Computed values

| Formula | Space group | System | Functional | Remark | Result | expt. |
|---|---|---|---|---|---|---|
| Sr2MgBiO6 | Fm-3m | - | MACE-MPA-0 (machine-learned potential) | - | lowest zone-center optical phonon frequency (negative if imaginary) -172.6 cm-1 | - |
| cubic barium titanium oxide | No. 221 | - | DFT (PBEsol) | - | formation energy -3.22 eV/atom | BaTiO3 (P4mm): formation enthalpy = -1659.8 kJ/mol (298 K) |
| CaHCl | P63/mmc | - | PET-OMAD-S (machine-learned potential) | - | average volume per atom 16.4 Å^3/atom | CaHCl (P4/nmm): volume = 16.96 Å³/atom (diffraction) |
| SnZrS₂Te₂ | No. 187 | - | rVV10 | - | theoretical density 5.399 g/cm³; mean nearest-neighbour distance 2.837 Å; lattice parameter a 3.828 Å; lattice parameter c 12.82 Å; average Sn-site bond length (6 nearest neighbors) 2.751 Å | - |
| Sr₄AlNbO₈ | No. 12 | - | DFT (PBE) | without LO-TO splitting | highest Γ-point phonon frequency 740 cm-1 | - |
| anatase (titania) | - | started as C2/c | DFT-LDA | - | formation energy -3.40 eV/atom | formation enthalpy = -939.7 kJ/mol (anatase, 298 K) |
| WSSe | No. 160 | - | DFT-LDA | - | average volume per atom 18.3 Å^3/atom | - |
| Na₄FeO₃ | No. 9 | - | DFT (PBEsol) | - | me* 0.45 m_0 | - |
| rhombohedral bismuth triselenide | - | at 6 GPa | PBE+D3(BJ) | without LO-TO splitting | highest Γ-point phonon frequency 196 cm-1 | Bi2Se3 (R-3m) at ambient pressure: highest zone-centre phonon = 177.7 cm⁻¹ (4 K, Raman scattering) |
| CdZn3O4 | Cm | - | DFT (r2SCAN) | - | me* 0.14 m_0 | - |
| MoTiS4 | P-4m2 | - | DFT (PBEsol) | - | theoretical density 4.401 g/cm³; mean nearest-neighbour distance 2.431 Å; lattice parameter a 4.148 Å; lattice parameter c 5.965 Å; average Mo-site bond length (4 nearest neighbors) 2.423 Å | - |
| zincblende cuprous bromide | - | +2% biaxial strain in the (111) plane | PET-MAD-S 1.6 (machine-learned potential) | - | lowest zone-center optical phonon frequency (negative if imaginary) 125.4 cm-1 | - |